{"compound": "Bi1 Cu1 La2 S5", "space_group": "Ima2, no. 46", "method": "DFT (r2SCAN)", "remark": "without LO-TO splitting", "highest phonon wavenumber at q = 0 (without LO–TO splitting) [cm^-1]": 354}
{"compound": "Ca3SSe2", "space_group": "P-3m1", "method": "PET-OMat-S+D3(BJ) (machine-learned potential)", "elastic constant C44 [GPa]": 46.03, "Voigt-Reuss-Hill Poisson ratio ν_VRH": 0.221, "polycrystalline P-wave velocity [km/s]": 5.436, "polycrystalline transverse sound velocity [km/s]": 3.253, "Debye temperature from elastic constants [K]": 369.6}
{"compound": "Ru3 Ta4 W1", "space_group": "P4/mmm, no. 123", "method": "MACE-MPA-0 (machine-learned potential)", "Hill-averaged shear modulus GH [GPa]": 62.18, "aggregate Young's modulus Y (VRH) [GPa]": 171.7, "elastic constant C11 [GPa]": 294.5, "elastic constant C12 [GPa]": 223.9, "elastic constant C13 [GPa]": 191.5, "elastic constant C33 [GPa]": 352.2}
{"compound": "Ba1 C4 Mg3 N8", "space_group": "R-3m, no. 166", "method": "revTPSS", "average electron effective mass [m_0]": 0.56}
{"compound": "Mo1 S2 Se6 W3", "space_group": "P3m1, no. 156", "system": "+1.5% biaxial strain in the (0001) plane", "method": "rVV10", "remark": "without LO-TO splitting", "highest phonon wavenumber at q = 0 (without LO–TO splitting) [cm^-1]": 391}
{"compound": "Br3 Cl1 H3 I2 Li3", "space_group": "Cm, no. 8", "system": "-0.5% biaxial strain in the (001) plane", "method": "DD-r2SCANH+SOC", "calculated smallest direct gap [eV]": 6.803}
{"compound": "La2 O3", "space_group": "Pbcn, no. 60", "method": "DFT (r2SCAN)", "average volume per atom [Å^3/atom]": 17.3, "experiment": "La2 O3 (Ia-3): volume 18.62 Å³/atom (diffraction)"}
{"compound": "Cu2 Hg1 Se2 Sn1 Te2", "space_group": "Fmm2, no. 42", "system": "-1% uniaxial strain along [010]", "method": "DFT (PBEsol)", "frequency of the lowest Γ-point optical mode (negative values denote imaginary frequencies) [cm^-1]": 34.07}
{"compound": "Ga4 Nb3 Ni4 Ta1", "space_group": "P-43m, no. 215", "method": "PBE0-1/3", "remark": "doubtful: it includes the strain energy of another functional's geometry", "mixing energy relative to TaNiGa and NbNiGa in the F-43m structure [meV atom⁻¹]": -0.271}
{"compound": "Cu4 S3 Se5 Si2 Zn2", "space_group": "P1, no. 1", "method": "PET-OMAD-S (machine-learned potential)", "average volume per atom [Å^3/atom]": 19.5}
{"compound": "CaZnBr2", "space_group": "R-3m", "system": "on the lattice of CaHgBr2", "method": "HISS", "calculated smallest direct gap [eV]": 3.359}
{"compound": "Bi1 Sb1 Tl2", "space_group": "I-42d, no. 122", "method": "AM05", "average DOS within approximately ±0.2 eV of the Fermi level [states/eV per atom]": 0.192}
{"compound": "Mo1 Re2 S5 Se1", "space_group": "Cm, no. 8", "method": "rVV10", "ΔHf [eV per atom]": -0.54}
{"compound": "Br2 Sr1", "space_group": "Pnma, no. 62", "method": "DFT-LDA", "ΔHf [eV per atom]": -2.62, "experiment": "Br2 Sr1 (P4/n): formation enthalpy -716 kJ/mol (298 K)"}
{"compound": "Ge1 Sn2", "space_group": "P3m1, no. 156", "method": "MS-PBEl", "average DOS within approximately ±0.4 eV of the Fermi level [states/eV per atom]": 0.135}
{"compound": "Ba3 La1 O9 Y3", "space_group": "R3, no. 146", "method": "DFT (r2SCAN)", "frequency of the lowest Γ-point optical mode (negative values denote imaginary frequencies) [cm^-1]": 73.06, "average high-frequency dielectric constant": 3.912, "isotropically averaged refractive index n(λ → ∞)": 1.978, "ne − no": 0.016}
{"compound": "BaEu4Y", "space_group": "P4/mmm", "system": "on the lattice of BaEu4Ca", "method": "SevenNet-l3i5 (machine-learned potential)", "frequency of the lowest Γ-point optical mode (negative values denote imaginary frequencies) [cm^-1]": 25.58}
{"compound": "Cd1 O2 Rb2", "space_group": "Ibam, no. 72", "system": "on the lattice of Rb2ZnO2", "method": "hybrid DFT (HSE06)", "calculated bandgap energy [eV]": 3.14}
{"compound": "Sc2AlF9", "space_group": "P-3m1", "method": "DFT (r2SCAN)", "lattice constant a [angstrom]": 5.485, "c-axis length [angstrom]": 6.750, "calculated density [g/cm^3]": 2.719, "mean NN distance [angstrom]": 1.888, "smallest first-neighbour distance of fluorine [angstrom]": 1.808, "largest F–ligand distance in the first coordination shell [angstrom]": 2.021}
{"compound": "rutile SnO2", "space_group": "P42/mnm", "system": "-3.6% biaxial strain in the (100) plane, other dimensions held", "method": "r2SCAN0", "calculated bandgap energy [eV]": 5.46, "experiment": "unstrained SnO2 (P42/mnm): band gap 3.54 eV"}
{"compound": "Co7Cu", "space_group": "Fm-3m", "method": "r2SCAN+rVV10", "ΔHf [eV per atom]": 0.05}
{"compound": "Ag3 Cl6 Cu1 Na2", "space_group": "C2, no. 5", "system": "-2.4% biaxial strain in the (100) plane", "method": "DFT (PBEsol)", "remark": "doubtful", "average high-frequency dielectric constant": 3.583, "isotropically averaged refractive index n(λ → ∞)": 1.893}
{"compound": "InAl2NP2", "space_group": "P3m1", "method": "rSCAN", "average electron effective mass [m_0]": 0.13}
{"compound": "Al1 B2 Ga1 Sb4", "space_group": "Pmm2, no. 25", "system": "+2% biaxial strain in the (001) plane", "method": "PET-OMat-S (machine-learned potential)", "frequency of the lowest Γ-point optical mode (negative values denote imaginary frequencies) [cm^-1]": 64.76}
{"compound": "Co1 Hf1 Rh2", "space_group": "P4/mmm, no. 123", "method": "MACE-MPA-0 (machine-learned potential)", "frequency of the lowest Γ-point optical mode (negative values denote imaginary frequencies) [cm^-1]": 103.4}
{"compound": "Ga1 In2 La1 O6", "space_group": "R-3, no. 148", "method": "SevenNet-l3i5 (machine-learned potential)", "frequency of the lowest Γ-point optical mode (negative values denote imaginary frequencies) [cm^-1]": 94.36}
{"compound": "Ag1 Cs1 H3", "space_group": "I4/mmm, no. 139", "method": "PET-OMat-S (machine-learned potential)", "frequency of the lowest Γ-point optical mode (negative values denote imaginary frequencies) [cm^-1]": 38.49}
{"compound": "Ge1 O6 Se2", "space_group": "P2_1/c, no. 14", "system": "+1% biaxial strain in the (100) plane, other dimensions held", "method": "DFT (r2SCAN)", "ΔE vs. the undeformed cell [meV atom⁻¹]": 0.810, "mean in-plane stress σ∥ (positive = tensile) [GPa]": 0.914}
{"compound": "GeSi2", "space_group": "P3m1", "system": "-1.2% uniaxial strain along [0001]", "method": "HSEsol", "calculated smallest direct gap [eV]": 1.718}
{"compound": "S1 Se3 Te1 Zn5", "space_group": "Cm, no. 8", "method": "DFT (r2SCAN)", "average electron effective mass [m_0]": 0.13}
{"compound": "Hg7 S4 Se3", "space_group": "R3m, no. 160", "method": "DFT (PBEsol)", "remark": "without LO-TO splitting", "highest phonon wavenumber at q = 0 (without LO–TO splitting) [cm^-1]": 272}
{"compound": "Al2 Mo3 W3", "space_group": "P-4m2, no. 115", "method": "DFT (PBEsol)", "remark": "without LO-TO splitting", "highest phonon wavenumber at q = 0 (without LO–TO splitting) [cm^-1]": 351}